compound  space group  case  experimental value  theory  remark  result
Zr₂O (112̄0)  P3̄m1  6.5 Å thick film  -  DFT (LDA)  -  workfunction 2.5 eV
Co₂CaSiGe  I4mm  -  -  PET-OMat-S (machine-learned potential)  -  bulk modulus 100 GPa
Sc₅AsTe₅ (100)  C2/m  18.1 Å thick film  -  r2SCAN+SOC  -  mean density of states in a window of roughly ±0.2 eV centred on EF 0.528 states/eV per atom
K₄ICl₃  Pm3̄m  -  -  DFT (LDA)  -  effective mass of electrons 0.38 m0
Ru3Co3Ni2  Pmm2  -  -  hybrid DFT (HSE06)  -  computed bandgap energy 0.0 eV
Pd₉TaSb₂  P4/mmm  neutral Sb monovacancy, 24-atom host supercell  -  DFT-PBEsol  -  mean density of states in a window of roughly ±0.4 eV centred on EF 0.434 states/eV per atom
NbCrCa₂O₆  P2₁/c  neutral Nb monovacancy, 40-atom host supercell  -  HISS  not the ground state  computed largest energy gap near the Fermi level 2.892 eV; computed E_gap (HOMO-LUMO) 2.892 eV; net spin magnetic moment per cell 7 μ_B; highest spin moment of any atom 1.757 μ_B
Y₂Mg₃Si₃N₈  Pm  Al-for-Si substitution (site 2 of 2), 1 out of 6  -  MACE-MPA-0 (machine-learned potential)  -  ΔE_sub 0.3 eV
LuLaO₃  P6̄m2  -  -  DFT (r2SCAN)  -  bulk modulus 112 GPa
Pb₂SeTe (100)  Pmn2₁  11.4 Å thick film  bulk PbSe0.5Te0.5 (alloy, Fm-3m): band gap = 0.3 eV (300 K, optical gap)  hybrid DFT (HSE06)  -  computed bandgap energy 1.0 eV
Rh5AgIn4  P4/mmm  (101) surface, 6.2 Å film  -  MACE-MPA-0 (machine-learned potential)  -  γ_surf 1.6 J/m2
NiRu₂Y₃ (101)  P4/mmm  9.6 Å thick film  -  MVS  -  workfunction 3.1 eV
CuBa₂TeO₆  I4/mmm  Nb-for-Te substitution, 1 out of 4  -  DFT (r2SCAN)  doubtful: two programs disagree under PBEsol  lattice parameter along the a axis 5.776 Å; lattice parameter c 7.999 Å; change in cell volume per atom -1.933 %
CaYCuTe3  P21/m  (010) surface, 6.3 Å film  -  HSE12s  -  computed lowest direct band-gap energy E_dir 0.954 eV
Ti₃B₃N  Cmcm  -  -  DFT-PBEsol  without LO-TO splitting  highest phonon wavenumber at q = 0 (without LO–TO splitting) 893 1/cm
ZrHf₃Mg₃  P6₃/m  -  -  DFT (r2SCAN)  -  atomic volume 22 Å^3/atom